First-principles data

r2SCAN+U+rVV10 predicts that VCrI$_{2}$Br$_{2}$ (space group No. 15) has a volume of 29.7 Å³/atom.

r2SCAN gives Mn$_{3}$Ca$_{2}$Sb$_{2}$O$_{12}$ (space group No. 146) a formation energy of -2.20 eV/atom.

r2SCAN+rVV10 gives AuCs$_{2}$SbCl$_{6}$ (space group No. 225) a magnetic moment of 0.00 μB/atom.

r2SCAN+rVV10 predicts that InMgKSb$_{2}$ (space group No. 67) has a volume of 32.4 Å³/atom.

r2SCAN+U+rVV10 predicts that MnBrCl (space group P21212) has a magnetic moment of 0.00 μB/atom.

r2SCAN predicts that Ge$_{5}$As$_{4}$ (space group No. 12) has a magnetic moment of 0.00 μB/atom.

r2SCAN+U gives MnNi$_{3}$K$_{3}$O$_{8}$ (space group No. 12) (remark: the magnetic order is undecided) a largest atomic moment of 2.65 μB, a magnetisation of 0.26 T and a lead of parallel spins over the best other order of -17 meV per magnetic atom.

PBEsol, at 300 K with vibrations gives AcGdO$_{3}$ (space group No. 62) a volume at 300 K with vibrations by PBEsol of 16.27 Å³ per atom.

HSE06 gives TiThGeO$_{6}$ (space group No. 8) a theoretical least direct gap of 5.07 eV.

r2SCAN gives CuLi$_{3}$F$_{6}$ (space group No. 14) a formation energy of -2.58 eV/atom.

r2SCAN predicts that FeMnAs$_{2}$ (space group No. 11) (no spin) has a formation energy of 0.07 eV/atom.

GW (G0W0@r2SCAN) gives cubic aluminum monophosphide (start: r²SCAN) a theoretical band gap of 2.72 eV. Experiment gives it a band gap of 2.45 eV (300 K, indirect absorption edge).

r2SCAN gives MoZrSb$_{4}$ (space group No. 8) a formation energy of -0.30 eV/atom.

r2SCAN predicts that LiSClO$_{3}$ (space group No. 1) has a volume of 19.2 Å³/atom.

r2SCAN+rVV10 gives Li6NBr3 (space group Fm-3m) a volume of 17.7 Å³/atom. Experimentally, it has a volume of 17.59 Å³/atom (diffraction).

PBE predicts that Sm3Ru (space group Pnma) (remark: 4f moments left out) has a magnetic moment of 0.00 μB/atom.